Mg2Hg3Zn3S8 [P3m1]
functional: MACE-MPA-0 (machine-learned potential)
volume: 23.4 Å³ per atom

Ag3In3Bi2 [Pmm2], pressure: 4 GPa
functional: r²SCAN
volume: 23.0 Å³ per atom

Sm2VW3 [P63/mmc]
functional: PBE
volume: 20.1 Å³ per atom

ZnCdHg2S2Te2 [P3m1], +2% (0001) biaxial strain
functional: LDA
volume: 28.0 Å³ per atom

GeSi3 [P-4m2], +1.5% biaxial strain in the (100) plane
functional: PBE
volume: 21.8 Å³ per atom

antimonous chloride [R-3], pressure: 1 GPa
functional: PET-OMAD-S+D3(BJ) (machine-learned potential)
volume: 27.0 Å³ per atom

nickel monosilicide [Fm-3m]
functional: PBEsol
volume: 12.9 Å³ per atom
experiment: NiSi (Pnma): volume 12.10 Å³/atom (diffraction)

TiWSe5 [I4mm]
functional: PBE
volume: 38.0 Å³ per atom

Mg14SiAs [Amm2]
functional: PBE
volume: 21.8 Å³ per atom

CoNi7Al8 [Pmmm], -0.5% (001) biaxial strain
functional: PBE
volume: 12.0 Å³ per atom

BaTi2HfO6 [P4/mmm], pressure: 4 GPa
functional: PBEsol
volume: 11.4 Å³ per atom

titanium orthosilicate [F-43m], I-4 starting geometry
functional: PBE+U
volume: 21.4 Å³ per atom

Fe6GaAs [P-6m2], (0001)-layered antiferromagnetic order
functional: PBE
volume: 11.9 Å³ per atom

AgSbPCl [Pm], at 1.5 GPa
functional: PBE
volume: 21.8 Å³ per atom

In8SeSTe6 [Cmm2]
functional: PET-MAD-S 1.6 (machine-learned potential)
volume: 31.8 Å³ per atom

MnCoNi2 [Pmmm], -0.5% uniaxial strain along [001]
functional: MEAM (force field)
volume: 11.3 Å³ per atom